Computed values

## MoO4W, 2D sheet
TPSS results
ionization potential: 6.56 eV

## BeO2Zn (I-42d), (1 1 0) slab, 9.1 Å film
PBEsol results
ionization potential: 6.37 eV

## marcasite-type FeP2 (Pnnm), (0 1 0) slab, 14.1 Å film
r2SCAN+rVV10 results
remark: doubtful
ionization potential: 5.45 eV

## delta-GaSe (P6_3mc), 2D sheet, 3 layers
LDA results
ionization potential: 5.49 eV
expt.: GaSe (P-6m2): ionisation energy = 5.4 eV (ultraviolet photoemission in ultrahigh vacuum)

## BiTeI (P3m1), sheet, 3 layers
revPBE+D3(BJ) results
remark: doubtful
ionization potential: 4.50 eV

## Ga2InSb3 (Cm), (0 1 0) slab, 20.2 Å film
PBE results
ionization potential: 4.46 eV

## Ga2SeTe (Cm), 2D sheet, 1 layer
PBE+D3(BJ) results
remark: doubtful
ionization potential: 5.33 eV

## O2Ti (P3_221), (10-11) slab, 7.8 Å film
PBE results
ionization potential: 7.87 eV
expt.: O2Ti (phase not stated): ionisation energy = 7.3 eV

## β-InSe (P63/mmc), sheet, 1 layer
PBE+D3 results
ionization potential: 5.99 eV

## Li2O (Fm-3m), (111) surface, 10.6 Å film
PBE+D3(BJ) results
ionization potential: 3.87 eV

## AsGa4P2Sb (R3m), (11-20) slab, 10.2 Å film
PBE results
ionization potential: 4.84 eV

## In2ScAlAs4 (P3m1), (11-20) surface, 10.6 Å film
PBEsol results
ionization potential: 5.05 eV

## CaPbTe2, (11-20) thin film, about 9 Å thick ({110} on the underlying cubic axes), with S for the outermost Te
LDA results
ionization potential: 4.66 eV

## beta-GaS (P63/mmc), sheet, 1 layer
r2SCAN+D4 results
ionization potential: 6.57 eV
expt.: GaS (P63/mmc): ionisation energy = 6.5 eV

## monoclinic C2Ca-II, (0 1 0) slab, 8.2 Å film
HSE06@PBE results
ionization potential: 6.20 eV

## LN-type O3SnZn, (11-20) slab, 8.0 Å film
LDA results
ionization potential: 7.03 eV

## β-Ga2O3 (C2/m), (1 1 0) slab, 9.0 Å film
PBEsol results
remark: doubtful: the cells may differ in a second way, such as a distortion that only some of them made, so their differences needn't come from the stated change
ionization potential: 6.92 eV

## rock-salt ClRb (Fm-3m), (0 0 1) slab, 16.3 Å film
vdW-DF-cx results
ionization potential: 5.82 eV

## CaClF (P6_3/mmc), (11-20) slab, 7.8 Å film
revPBE results
ionization potential: 6.94 eV

## zinc-blende BiIn, (1 1 0) slab, 12.1 Å film
WC results
ionization potential: 3.96 eV

## Se4SnTi (P2_1/m), 2D sheet, 2 layers
r2SCAN+rVV10 results
ionization potential: 5.82 eV

## anatase HfO2 (I4_1/amd), (1 0 0) slab, 8.0 Å film
HSE06@PBE results
ionization potential: 7.92 eV

## O4TiZr, (100) thin film, about 8 Å thick
PBE results
ionization potential: 6.81 eV

## anatase-type O2Zr, (0 0 1) slab, 13.5 Å film
PBEsol results
ionization potential: 5.98 eV